Calculated properties

Calculations on Cl1 Na3 S1 (R3c, rhombohedral) with r2SCAN+rVV10 yield a volume of 25 Å³/atom.
With r2SCAN+rVV10, we obtain for P2 S6 Ti1 (Fdd2, orthorhombic) a volume of 25 Å³/atom. As measured, it has a volume of 24.13 Å³/atom (diffraction).
Calculations on YSn4As5 (I4/m) with r2SCAN meta-GGA yield a volume of 24 Å³/atom.
With HSE06+D3, we obtain for ZrPoTe2Cl6 (P2) a volume of 29 Å³/atom.
With r2SCAN meta-GGA, we obtain for BaCu2Ga (R-3m) a volume of 22 Å³/atom.
With r2SCAN meta-GGA, we obtain for O6 Pb2 Ta1 Y1 (Fm-3m, cubic) a volume of 15 Å³/atom.
Calculations on K1 Se1 (P63/m, hexagonal) with r2SCAN meta-GGA yield a volume of 34 Å³/atom.
With r2SCAN meta-GGA, we obtain for TiTaH3 (Cmme) a volume of 9 Å³/atom.
With r2SCAN meta-GGA, we obtain for Br2 Pb1 (P21/m, monoclinic) a volume of 34 Å³/atom. Experiment gives Br2 Pb1 (Pnma) a volume of 30.34 Å³/atom (diffraction).
With r2SCAN meta-GGA, we obtain for Ag1 Hg1 Li1 Mg1 (F-43m, cubic) a volume of 18 Å³/atom.
With r2SCAN+rVV10, we obtain for Ga1 Ge2 Pt1 Sr2 (Fmmm, orthorhombic) a volume of 24 Å³/atom.
Calculations on I2 Pm2 Tl1 (R-3m, rhombohedral) with rev-vdW-DF2 yield a volume of 35 Å³/atom.
With r2SCAN meta-GGA, we obtain for FeInO3 (R3m) a volume of 12 Å³/atom. As measured, FeInO3 (P63/mmc) has a volume of 11.67 Å³/atom (296 K, diffraction).
Calculations on Sc5Tl3 (P63/mcm) with r2SCAN meta-GGA yield a volume of 24 Å³/atom.
Calculations on Au1 K1 Na1 (Pnma, orthorhombic) with r2SCAN meta-GGA yield a volume of 31 Å³/atom.
With r2SCAN meta-GGA, we obtain for Ta2CN2 (P-4m2) a volume of 11 Å³/atom.
Calculations on Cs1 Sb3 Te2 (Cm, monoclinic) with r2SCAN meta-GGA yield a volume of 38 Å³/atom.
With r2SCAN meta-GGA, we obtain for Ag1 Sn1 Tm1 (P-62m, hexagonal) a volume of 23 Å³/atom.
With DFT (PBEsol), we obtain for Ga2 Pt2 Sn1 (P-3m1, trigonal) a volume of 18 Å³/atom.
Calculations on rhombohedral CsGeCl3 (R3m, rhombohedral) with DFT (PBEsol) yield a volume of 30 Å³/atom.
With r2SCAN+rVV10, we obtain for cubic RbCaF3 a volume of 17 Å³/atom. Measurements on it find a volume of 17.56 Å³/atom (diffraction).
Calculations on Sc2 Si3 Y3 (P63/mcm, hexagonal) with r2SCAN meta-GGA yield a volume of 23 Å³/atom.
Calculations on K4 O3 (I4/mcm, tetragonal) with r2SCAN meta-GGA yield a volume of 20 Å³/atom.
With r2SCAN meta-GGA, we obtain for Be2 Si2 Yb1 (C2/m, monoclinic) a volume of 14 Å³/atom.
With r2SCAN meta-GGA, we obtain for Ga4 Ti3 (P4/mbm, tetragonal) a volume of 17 Å³/atom.
Calculations on As2 Ba1 Sn2 (R-3m, rhombohedral) with vdW-DF3-opt2 yield a volume of 30 Å³/atom.
Calculations on La1 O6 Sb1 Sn1 (P312, trigonal) with r2SCAN meta-GGA yield a volume of 14 Å³/atom.
With r2SCAN meta-GGA, we obtain for C4 K1 Tl1 (P-3m1, trigonal) a volume of 19 Å³/atom.
With r2SCAN+D4, we obtain for Cl1 O1 Sb1 (P21/m, monoclinic) a volume of 23 Å³/atom. Measurements on Cl1 O1 Sb1 (P21/c) find a volume of 22.66 Å³/atom (diffraction).
With HSE06 hybrid DFT, we obtain for scheelite-type LaAsO4 a volume of 13 Å³/atom.
With r2SCAN meta-GGA, we obtain for B4 Ti1 W1 (Immm, orthorhombic) a volume of 9 Å³/atom.
With r2SCAN meta-GGA, we obtain for Ag3 P1 Se4 (Pmn21, orthorhombic) a volume of 24 Å³/atom.